Calculated properties

PBEsol gives WZrS<sub>3</sub>Se in P3m1, No. 156 (at a pressure of 6 GPa) a computed E<sub>gap</sub> of 0.00 eV.
Experiment gives PbBr2 (Pnma) a band gap of 4.1 eV (8 K, two-photon excitation spectroscopy). WC predicts that cotunnite-type PbBr2 in Pnma has a computed E<sub>gap</sub> of 3.03 eV.
PBEsol predicts that GeSi<sub>4</sub>C<sub>5</sub> in R3m, No. 160 has a computed E<sub>gap</sub> of 1.81 eV.
TPSS predicts that Li<sub>2</sub>SnN<sub>2</sub> in P-3m1, No. 164 (ε = +1.5% along [0001], all other strain components zero) has a computed E<sub>gap</sub> of 1.83 eV.
PBE predicts that Li2Pd3SeO8 in R-3m has a computed E<sub>gap</sub> of 0.00 eV.
Experiment gives unstrained PtS2 (P-3m1) a band gap of 0.95 eV. HSE06 predicts that PtS<sub>2</sub> in P-3m1, No. 164 (+2% biaxial strain in (0001), no Poisson relaxation) has a computed E<sub>gap</sub> of 0.50 eV.
HSE06@PBE gives BiInS<sub>2</sub>Te in Imm2, No. 44 a computed E<sub>gap</sub> of 1.81 eV.
PBE+D3(BJ) predicts that InGaAl₆N₈ in Pm has a computed E<sub>gap</sub> of 2.57 eV.